First-principles data

We ran PET-OMat-S (machine-learned potential) on Ni<sub>3</sub>Co<sub>3</sub>Sb<sub>2</sub> [P4mm] and found that its average volume per atom is 13 Å³ per atom. When Al<sub>3</sub>SbAs<sub>2</sub> [P3m1] is calculated with LDA, the average volume per atom is 24 Å³ per atom. When CdHgSe<sub>2</sub> [P3m1] (at 1 GPa) is calculated with MACE-MPA-0 (machine-learned potential), the average volume per atom is 30 Å³ per atom. When CuAuO2 [R-3m] (at 6 GPa) is calculated with GGA-PBEsol (remark: doubtful), the average volume per atom is 11 Å³ per atom. When ScB7N8 [Cm] (+1% uniaxial strain along [010]) is calculated with SevenNet-0+D3(BJ) (machine-learned potential), the average volume per atom is 9 Å³ per atom. When NiCoLa<sub>2</sub>Se<sub>6</sub> [R-3] is calculated with GGA-PBE, the average volume per atom is 22 Å³ per atom. We ran SevenNet-0 (machine-learned potential) on WTiSi [P-62m] and found that its average volume per atom is 15 Å³ per atom. We ran r²SCAN on fluorite-type NiSi<sub>2</sub> and found that its average volume per atom is 13 Å³ per atom. As measured, it has a volume of 13.17 Å³/atom (diffraction). We ran r2SCAN+D4 on CdZn3S4 [P3m1] (+0.75% biaxial strain in the (10-10) plane) and found that its average volume per atom is 21 Å³ per atom. When NiFeO<sub>2</sub> [C2/m] (-0.5% uniaxial strain along [010]) is calculated with SevenNet-l3i5 (machine-learned potential) (remark: doubtful: it relaxed to a cell whose proportions differ from the given one's by over 8%), the average volume per atom is 10 Å³ per atom. We ran r2SCAN+D3(BJ) on Mo<sub>4</sub>S<sub>5</sub>SeTe<sub>2</sub> [P3m1] (at 2 GPa) and found that its average volume per atom is 19 Å³ per atom. We ran PET-OMat-S+D3(BJ) (machine-learned potential) on AlGa<sub>3</sub>P<sub>2</sub>As<sub>2</sub> [Cm] (+1.5% uniaxial strain along [001]) and found that its average volume per atom is 22 Å³ per atom. We ran Stillinger-Weber (force field) on ZnCd<sub>4</sub>Se<sub>2</sub>Te<sub>3</sub> [Imm2] and found that its average volume per atom is 30 Å³ per atom. When In2GaAlO6 [R3] (at 7.5 GPa) is calculated with GGA-PBE, the average volume per atom is 11 Å³ per atom. When LaNd [R-3m] (+1.5% biaxial strain in the (0001) plane) is calculated with GGA-PBE, the average volume per atom is 36 Å³ per atom. When AlGa<sub>2</sub>Cu<sub>3</sub>O<sub>6</sub> [C2/m] is calculated with GGA-PBE, the average volume per atom is 11 Å³ per atom. We ran GFN1-xTB (tight binding) on SiSn [Pm-3m] and found that its average volume per atom is 17 Å³ per atom. When cubic SrF2 [Fm-3m] is calculated with LDA, the average volume per atom is 15 Å³ per atom. As measured, SrF2 (Fm-3m) has a volume of 16.26 Å³/atom (diffraction). We ran MACE-MPA-0 (machine-learned potential) on BiNbLi<sub>2</sub>O<sub>6</sub> [R3] (+3.6% biaxial strain in the (0001) plane) and found that its average volume per atom is 13 Å³ per atom. When rock-salt LaSb [Fm-3m] (at 1 GPa) is calculated with PET-OMAD-S (machine-learned potential), the average volume per atom is 34 Å³ per atom. In the lab, LaSb (Fm-3m) at ambient pressure shows a volume of 34.35 Å³/atom (diffraction). When In₄GaAlAs₆ [#8] (pressurized to 3 GPa) is calculated with LDA, the average volume per atom is 25 Å³ per atom. When ZnCaO<sub>2</sub> [I4<sub>1</sub>/amd] is calculated with MACE-MPA-0 (machine-learned potential), the average volume per atom is 12 Å³ per atom. We ran PET-OMAD-S (machine-learned potential) on NiCo<sub>2</sub>Si<sub>6</sub> [Fmmm] and found that its average volume per atom is 13 Å³ per atom. We ran PBE+D3(BJ) on SnZnO<sub>3</sub> [R32] and found that its average volume per atom is 12 Å³ per atom.